| formula | symmetry | system | theory | remark | result | observed |
|---|---|---|---|---|---|---|
| cubic TiMnIrGe | No. 216 | - | PBEsol | doubtful: the gap is so narrow that the bands may be crossed or inverted | calculated smallest direct gap 0.417 eV | - |
| HfIr2Zn | Fm-3m | neutral Zn vacancy, 32-atom cell | r²SCAN | doubtful | density of states within about 0.4 eV of the Fermi level 0.247 states/eV per atom | - |
| rhombohedral Sr2IrZn | No. 160 | neutral Ir-on-Zn antisite defect (IrZn), 28-atom cell | r²SCAN | - | mean outward shift of the defect site's first shell of neighbours -0.019 Å; largest shift of a host atom 0.039 Å | - |
| rhombohedral Zr4SnS8 | No. 166 | Ta dopant on a Zr site (TaZr) (site 1 of 2), 1 in 8 | HSEsol | - | density of states within about 0.4 eV of the Fermi level 0.304 states/eV per atom | - |
| monoclinic HfVS2Se2 | No. 6 | two-dimensional structure, 2 layers | r2SCAN+D3(BJ) | - | mean distance to the nearest neighbour 2.467 Å; height between the outermost atoms 9.042 Å; mean spacing of the layers 5.984 Å | - |
| rhombohedral BaBi2Al2O7 | No. 155 | - | AM05 | - | calculated widest gap near the Fermi level 3.540 eV; calculated gap between filled and empty levels 3.540 eV | - |
| AgAlSe2 | P-4m2 | Cd substituting for Ag, 1 in 8 | r²SCAN | - | substitution energy 0.7 eV | - |
| 3R-MoS2 | R3m | Rh substituting for Mo, 7.69% Rh | r2SCAN+D3(BJ) | - | net spin moment of the cell 3 μB; largest spin moment on one atom 0.601 μB | - |
| Nb5Ga4 | P63/mcm | Si substituting for Ga (9-fold site), 1 in 16 | HSE06 | - | substitution energy -0.7 eV | - |
| Ag2CdO4 | I41/a | - | r²SCAN | - | calculated band gap 1.1 eV | - |
| tetragonal MgMnP | No. 129 | Pb dopant on a Mg site (PbMg), 1 in 8 | r2SCAN+rVV10 | - | substitution energy 2.3 eV | - |
| monoclinic KGeF3 | No. 11 | - | r2SCANh | - | calculated widest gap near the Fermi level 4.581 eV; calculated gap between filled and empty levels 4.581 eV | - |
| (110) tetragonal ZrPdIn2 surface | No. 123 | 6.8 Å film | PBEsol | - | work function 4.2 eV | - |
| monoclinic BaAu2SnSe2S2 | No. 5 | - | GW (G0W0@r2SCAN) | - | calculated band gap 2.0 eV | - |
| rhombohedral Mg2CoZn3 | No. 166 | neutral Mg vacancy (VMg), 24-atom cell, from the pure elements | r²SCAN | - | defect formation energy 1.8 eV | - |
| (110) tetragonal Hf2NiAg3 surface | No. 99 | 9.7 Å film | LDA | doubtful: it includes the strain energy of another functional's geometry | surface energy 1.7 J/m² | - |
| monoclinic TaOCl2Br | No. 12 | Se dopant on a Cl site (SeCl) (2-fold site), 1 in 12 | r2SCAN+D3(BJ) | - | calculated widest gap near the Fermi level 1.435 eV; calculated gap between filled and empty levels 1.435 eV | - |
| tetragonal Tl2SeI4 | No. 139 | - | LDA | doubtful: it includes the strain energy of another functional's geometry | energy of formation -0.5 eV per atom | - |
| (010) orthorhombic SrAu2SnS4 surface | No. 23 | 19.0 Å film | r2SCAN-L | - | ionization potential 5.5 eV | - |
| rhombohedral Pt3Ag4 | No. 146 | Au dopant on an Ag site (AuAg) (site 1 of 2), 1 in 16 | r2SCAN+SOC | doubtful: it includes the strain energy of another functional's geometry | substitution energy -0.1 eV | - |
| orthorhombic CaIrInGa2Al | No. 51 | Zr dopant on a Ca site (ZrCa), 1 in 4 | HSE06 | doubtful: it includes the strain energy of another functional's geometry | substitution energy 0.7 eV | - |
| InAlPSb | R3m | neutral P vacancy (next to 3 Al and 1 In), 32-atom cell, from the pure elements | r²SCAN | doubtful | defect formation energy 2.2 eV | - |
| EuOF | R-3m | (0001) surface, 12.8 Å film | PBEsol | - | surface energy 1.0 J/m² | - |
| orthorhombic CaSc2O4 | No. 63 | - | r2SCAN+rVV10 | doubtful: it includes the strain energy of another functional's geometry | energy of formation -3.8 eV per atom | - |
| Ti4AgAl5 | P4/mmm | - | HSE06 | doubtful: it includes the strain energy of another functional's geometry | energy of formation -0.4 eV per atom | - |
| monoclinic ordered Sn0.75Ge0.25O2 | No. 8 | neutral native Ge interstitial (Ge(i)), 36-atom cell, from the pure elements | r2SCAN+D3(BJ) | doubtful: it includes the strain energy of another functional's geometry | defect formation energy 1.4 eV | - |
| (010) monoclinic Ba6O5F surface | No. 12 | 5.8 Å film | PBEsol | - | density of states within about 0.2 eV of the Fermi level 0.309 states/eV per atom | - |
| trigonal RhPt4Cu7 | No. 164 | Ag dopant on a Pt site (AgPt) (site 1 of 2), 6.25% Ag | r²SCAN | - | lattice constant a 2.691 Å; lattice constant c 25.29 Å; mean distance from the doped site to its 12 nearest neighbours 2.689 Å; change in volume per atom 0.191 % | - |
| Pt5PdTe12 | C2/m | Cl substituting for Te (site 1 of 4), 1 in 24 | rVV10 | - | density of states within about 0.4 eV of the Fermi level 0.423 states/eV per atom | - |
| cubic YF3 | No. 221 | - | PBEsol | - | mean electronic relative permittivity 1.984; long-wavelength refractive index (mean over directions) 1.409; birefringence (extraordinary less ordinary index) 0.000 | YF3 (Pnma): electronic permittivity 2.397 (along b, 295 K, polarized infrared reflectance), refractive index 1.46 (at 2500 nm) |
| TiNb | - | film, in (110) orientation,, about 10 Å thick, with Al for the outermost Nb | LDA | - | work function 3.9 eV | - |
| Y5Te | - | film, in (110) orientation,, about 13 Å thick, with La for the outermost Y | HSE06 | - | work function 2.8 eV | - |